Calculations on O₆Ti₂W (No. 8) with r2SCAN+U yield a magnetic moment per atom of 0.00 μB per atom.
In experiments on FeSb2 (Pnnm), the band gap is 0.03 eV (single crystal, thermally activated resistivity). With DFT (r2SCAN), we obtain for FeSb₂ (No. 58) (non-spin-polarized) a computed bandgap energy of 0.11 eV.
Calculations on O₃SrTc (No. 62) with DFT (r2SCAN) yield a density ρ of 6.27 g/cm³, a decomposition energy (negative if stable) of -61 meV atom⁻¹ and an atomisation energy per atom of 5.74 eV/atom.
With DFT (r2SCAN), we obtain for PbTe₂ (No. 205) an average volume per atom of 38.7 Å³/atom.
Calculations on Sc(C₂H₃O₃N₂)(OH)F (No. 4) (gap: HSE06, wavelength: 589, thickness: 500) with r2SCAN with independent particles and HSE06's gap, where absorption reaches 1 per μm yield an absorption onset (α = 1 μm⁻¹) of 6.27 eV.
Calculations on Cu₂O₃Ti (No. 59) with a learned potential, harmonic, on a structure that the potential relaxed and DFT didn't yield a lowest Γ-point optical phonon frequency from a machine-learned potential (negative if imaginary) of 49 cm⁻¹, a ML-potential frequency of the top Gamma-point phonon excluding the LO shift of 885 cm⁻¹, a phonon ω_min over cell-doubling q (ML potential, < 0 if imaginary) of 37 cm⁻¹, a frequency of the most unstable phonon mode with a machine-learned interatomic potential (negative, or 0 if all modes are stable) of 0 cm⁻¹, a maximum phonon frequency (machine-learning potential) of 885 cm⁻¹ and an average vibrational frequency calculated with a machine-learned force field of 319 cm⁻¹.
Calculations on LuSSe₂ (No. 63) with r2SCAN+rVV10, from the Fermi surface yield a mean intraband plasma frequency of 7.26 eV.
Calculations on K2Nb2MoSi6N12 (P-62m) with DFT (r2SCAN) yield a bulk modulus K of 152 GPa.